Simulation summary

* BiCl12Cs4Ta (#166), -0.5% (0001) biaxial strain: DFT (PBE) (remark: doubtful) unit-cell edge length c 38.76 Å
* α-trizinc diphosphide, +1% (100) biaxial strain: DFT (PBEsol) unit-cell edge length c 11.33 Å, crystallographic density D_x 4.724 g/cm³, average distance from each atom to its closest neighbor 2.348 Å, shortest Zn–neighbor distance in the first coordination shell 2.314 Å, longest Zn–neighbour distance in the first coordination sphere 2.577 Å, strain along the (100) plane normal -0.602 %; vs expt.: unstrained Zn3P2 (D5_9 type, P42/nmc): a = 8.12, c = 11.47 Å; unstrained Zn3P2 (P42/nmc): density = 4.55 g/cm³ (288 to 298 K)
* trimanganese tellurate (#148), -1.5% (11-20) biaxial strain: r2SCAN meta-GGA (remark: not the ground state) unit-cell edge length c 10.51 Å, crystallographic density D_x 5.417 g/cm³, average distance from each atom to its closest neighbor 1.973 Å, shortest Mn–neighbor distance in the first coordination shell 2.070 Å, longest Mn–neighbour distance in the first coordination sphere 2.379 Å, strain along the (11-20) plane normal 1.443 %; vs expt.: unstrained Mn3TeO6 (Mg3TeO6 type, R-3): a = 8.875, c = 10.68 Å (X-ray diffraction), density = 5.19 g/cm³ (pycnometry)
* Au2BiO4Sc (#164), -0.75% (0001) biaxial strain: r2SCAN meta-GGA (remark: doubtful) unit-cell edge length c 12.53 Å
* CdGe2O5Sn (#156): rVV10 (remark: doubtful) unit-cell edge length c 13.87 Å, ⟨d⟩ from the Cd site to its 3 NNs 2.084 Å
* O4PbRu (#113), -1% (100) biaxial strain: DFT (PBEsol) unit-cell edge length c 6.579 Å, crystallographic density D_x 8.375 g/cm³, average distance from each atom to its closest neighbor 1.967 Å, shortest Ru–neighbor distance in the first coordination shell 1.921 Å, longest Ru–neighbour distance in the first coordination sphere 1.988 Å, strain along the (100) plane normal 1.416 %
* rutile germanium oxide (#136), -1% (100) biaxial strain: DFT (PBE) unit-cell edge length c 2.879 Å, crystallographic density D_x 5.989 g/cm³, average distance from each atom to its closest neighbor 1.891 Å, shortest O–neighbor distance in the first coordination shell 1.891 Å, longest O–neighbour distance in the first coordination sphere 1.950 Å, strain along the (100) plane normal 1.144 %; vs expt.: unstrained GeO2 (rutile, P42/mnm): a = 4.403, c = 2.866 Å; unstrained GeO2 (tetragonal, P42/mnm): density = 6.24 g/cm³
* boron nitride (#187), +0.5% uniaxial deformation along [11-20]: rev-vdW-DF2 unit-cell edge length c 6.478 Å, crystallographic density D_x 2.322 g/cm³, average distance from each atom to its closest neighbor 1.450 Å, shortest N–neighbor distance in the first coordination shell 1.450 Å, longest N–neighbour distance in the first coordination sphere 1.454 Å, average strain perpendicular to the loading direction -0.059 %; vs expt.: unstrained BN (phase not stated): density = 2.25 g/cm³ (300 K); unstrained BN (α-BN, graphite type, P-6m2): a = 2.504, c = 6.674 Å
* ordered BaZr0.5Ti0.5O3 (#99), +1% uniaxial deformation along [100]: DFT-LDA unit-cell edge length c 4.112 Å, crystallographic density D_x 6.327 g/cm³, average distance from each atom to its closest neighbor 2.117 Å, shortest Ti–neighbor distance in the first coordination shell 1.803 Å, longest Ti–neighbour distance in the first coordination sphere 1.959 Å, average strain perpendicular to the loading direction -0.266 %
* defect chalcopyrite Al2CdTe4, -2% uniaxial deformation along [100]: DFT (PBE) unit-cell edge length c 12.04 Å, crystallographic density D_x 4.806 g/cm³, average distance from each atom to its closest neighbor 2.687 Å, shortest Cd–neighbor distance in the first coordination shell 2.866 Å, longest Cd–neighbour distance in the first coordination sphere 2.867 Å, average strain perpendicular to the loading direction 0.619 %; vs expt.: unstrained Al2CdTe4 (I-4): a = 6.011, c = 12.21 Å (powder); unstrained Al2CdTe4 (defect chalcopyrite (uncertain), I-4): density = 5.1 g/cm³
* ordered PbZr0.5Ti0.5O3 (#107), +1% uniaxial deformation along [100]: DFT (PBE) unit-cell edge length c 8.534 Å, crystallographic density D_x 7.709 g/cm³, average distance from each atom to its closest neighbor 2.057 Å, shortest Ti–neighbor distance in the first coordination shell 1.805 Å, longest Ti–neighbour distance in the first coordination sphere 1.993 Å, average strain perpendicular to the loading direction -0.643 %
* rhombohedral LN (#161), -1% uniaxial deformation along [11-20]: DFT (PBE) unit-cell edge length c 14.04 Å, crystallographic density D_x 4.529 g/cm³, average distance from each atom to its closest neighbor 1.917 Å, shortest Li–neighbor distance in the first coordination shell 2.060 Å, longest Li–neighbour distance in the first coordination sphere 2.278 Å, average strain perpendicular to the loading direction 0.249 %; vs expt.: unstrained LiNbO3 (R3c): a = 5.151, c = 13.865 Å (300 K, diffraction); unstrained LiNbO3 (trigonal, R3c): density = 4.64 g/cm³ (X-ray density)
* CNNbTa (#160), +3% (11-20) biaxial strain: DFT-LDA unit-cell edge length c 15.75 Å, crystallographic density D_x 11.19 g/cm³, average distance from each atom to its closest neighbor 2.182 Å, shortest Ta–neighbor distance in the first coordination shell 2.159 Å, longest Ta–neighbour distance in the first coordination sphere 2.308 Å, strain along the (11-20) plane normal -1.845 %
* Cu2Se2Tl (#139), +3% uniaxial deformation along [100]: r2SCAN meta-GGA unit-cell edge length c 14.16 Å, crystallographic density D_x 7.539 g/cm³, average distance from each atom to its closest neighbor 2.643 Å, shortest Se–neighbor distance in the first coordination shell 2.444 Å, longest Se–neighbour distance in the first coordination sphere 2.467 Å, average strain perpendicular to the loading direction -0.836 %; vs expt.: unstrained Cu2Se2Tl (I4/mmm): c = 14.01 Å (X-ray diffraction)
* LiSbO2 (P3m1), at 4 GPa: PBE+D3(BJ) (remark: doubtful) unit-cell edge length c 4.446 Å, shortest Sb–neighbor distance in the first coordination shell 2.013 Å, longest Sb–neighbour distance in the first coordination sphere 2.013 Å
* ordered GaTe0.5Se0.5 (#156), +1.6% uniaxial deformation along [11-20]: PBE+D3(BJ) unit-cell edge length c 32.25 Å, crystallographic density D_x 5.241 g/cm³, average distance from each atom to its closest neighbor 2.517 Å, shortest Ga–neighbor distance in the first coordination shell 2.441 Å, longest Ga–neighbour distance in the first coordination sphere 2.651 Å, average strain perpendicular to the loading direction -0.396 %
* Pb3Se7Zr2 (#139): DFT (PBEsol) (remark: doubtful) unit-cell edge length c 24.58 Å
* Fe2Mn9Pt (#123), +3% uniaxial deformation along [100]: DFT-LDA unit-cell edge length c 10.20 Å, crystallographic density D_x 10.56 g/cm³, average distance from each atom to its closest neighbor 2.390 Å, shortest Fe–neighbor distance in the first coordination shell 2.350 Å, longest Fe–neighbour distance in the first coordination sphere 2.487 Å, average strain perpendicular to the loading direction -1.012 %
* CrNb3S6 (P6322), +0.5% biaxial strain in the (10-10) plane: DFT (PBEsol) unit-cell edge length c 11.95 Å, crystallographic density D_x 5.135 g/cm³, average distance from each atom to its closest neighbor 2.399 Å, shortest S–neighbor distance in the first coordination shell 2.372 Å, longest S–neighbour distance in the first coordination sphere 2.491 Å, strain along the (10-10) plane normal -0.218 %; vs expt.: unstrained CrNb3S6 (sqrt3 x sqrt3 Cr-intercalated 2H-NbS2, P6322): a = 5.74, c = 12.108 Å (293 K, single crystal X-ray diffraction)
* AgPb3 (#139), -1.5% (100) biaxial strain: DFT (PBEsol) unit-cell edge length c 9.389 Å, crystallographic density D_x 11.43 g/cm³, average distance from each atom to its closest neighbor 3.282 Å, shortest Ag–neighbor distance in the first coordination shell 3.265 Å, longest Ag–neighbour distance in the first coordination sphere 3.415 Å, strain along the (100) plane normal 2.650 %
* HfTaV4N6 (P3m1), -0.8% biaxial strain in the (10-10) plane: r2SCAN meta-GGA unit-cell edge length c 14.51 Å, crystallographic density D_x 9.543 g/cm³, average distance from each atom to its closest neighbor 2.093 Å, shortest V–neighbor distance in the first coordination shell 2.053 Å, longest V–neighbour distance in the first coordination sphere 2.103 Å, strain along the (10-10) plane normal 0.756 %
* Ag4O4V (#82), +0.5% (100) biaxial strain: DFT (PBEsol) unit-cell edge length c 4.264 Å, crystallographic density D_x 7.004 g/cm³, average distance from each atom to its closest neighbor 1.956 Å, shortest Ag–neighbor distance in the first coordination shell 2.234 Å, longest Ag–neighbour distance in the first coordination sphere 2.396 Å, strain along the (100) plane normal -0.593 %
* Ge2NbO8Y (#82), -1% uniaxial deformation along [100]: DFT (PBEsol) unit-cell edge length c 10.71 Å, crystallographic density D_x 6.003 g/cm³, average distance from each atom to its closest neighbor 1.838 Å, shortest O–neighbor distance in the first coordination shell 1.773 Å, longest O–neighbour distance in the first coordination sphere 1.788 Å, average strain perpendicular to the loading direction 0.345 %
* MgO2Pb (#99): rev-vdW-DF2 (remark: doubtful) unit-cell edge length c 4.393 Å
* Al3C5Zr3 (#194), -3% (10-10) biaxial strain: r2SCAN meta-GGA unit-cell edge length c 26.80 Å, crystallographic density D_x 5.375 g/cm³, average distance from each atom to its closest neighbor 2.104 Å, shortest Al–neighbor distance in the first coordination shell 1.917 Å, longest Al–neighbour distance in the first coordination sphere 2.052 Å, strain along the (10-10) plane normal 1.526 %; vs expt.: unstrained Al3C5Zr3 (P63/mmc): a = 3.347, c = 27.642 Å (powder, X-ray diffraction), density = 5.02 g/cm³ (ceramic)
* ordered PbSe0.2Te0.8 (#166), -4.5% uniaxial deformation along [11-20]: DFT (PBEsol) unit-cell edge length c 56.27 Å, crystallographic density D_x 8.480 g/cm³, average distance from each atom to its closest neighbor 3.147 Å, shortest Pb–neighbor distance in the first coordination shell 3.047 Å, longest Pb–neighbour distance in the first coordination sphere 3.214 Å, average strain perpendicular to the loading direction 1.492 %
* Sb8Te9 (#166), +2% uniaxial deformation along [11-20]: PBE+D3(BJ) unit-cell edge length c 99.59 Å, crystallographic density D_x 6.585 g/cm³, average distance from each atom to its closest neighbor 3.018 Å, shortest Te–neighbor distance in the first coordination shell 2.998 Å, longest Te–neighbour distance in the first coordination sphere 3.167 Å, average strain perpendicular to the loading direction -0.699 %; vs expt.: unstrained Sb8Te9 (R-3m): a = 4.274, c = 102.69 Å (293 K, diffraction)
* NiAs-type chromium monoantimonide (#194), +2% uniaxial deformation along [11-20]: DFT (PBE) unit-cell edge length c 5.856 Å, crystallographic density D_x 6.952 g/cm³, average distance from each atom to its closest neighbor 2.749 Å, shortest Cr–neighbor distance in the first coordination shell 2.749 Å, longest Cr–neighbour distance in the first coordination sphere 2.928 Å, average strain perpendicular to the loading direction -0.608 %; vs expt.: unstrained CrSb (NiAs type, P63/mmc): a = 4.108, c = 5.44 Å (Cr-rich, alloy with 45.7 at.% Sb); unstrained CrSb (hexagonal, P63/mmc): density = 7.11 g/cm³ (298 K)
* Pb5S2Se3 (R-3m), +1.5% uniaxial strain along [11-20]: DFT (PBE) unit-cell edge length c 52.82 Å, crystallographic density D_x 7.656 g/cm³, average distance from each atom to its closest neighbor 3.053 Å, shortest Pb–neighbor distance in the first coordination shell 3.010 Å, longest Pb–neighbour distance in the first coordination sphere 3.107 Å, average strain perpendicular to the loading direction -0.456 %
* Al3CuPd3Pt (#99), -1.2% (100) biaxial strain: r2SCAN meta-GGA unit-cell edge length c 12.06 Å, crystallographic density D_x 9.809 g/cm³, average distance from each atom to its closest neighbor 2.603 Å, shortest Pt–neighbor distance in the first coordination shell 2.573 Å, longest Pt–neighbour distance in the first coordination sphere 3.094 Å, strain along the (100) plane normal 2.233 %
* Al2LaO6Y (#121), -1.6% uniaxial deformation along [100]: DFT (PBEsol) unit-cell edge length c 7.585 Å, crystallographic density D_x 6.057 g/cm³, average distance from each atom to its closest neighbor 1.989 Å, shortest Y–neighbor distance in the first coordination shell 2.326 Å, longest Y–neighbour distance in the first coordination sphere 2.637 Å, average strain perpendicular to the loading direction 0.373 %
* SbSe2Tl (#166): r2SCAN meta-GGA (remark: doubtful) unit-cell edge length c 22.75 Å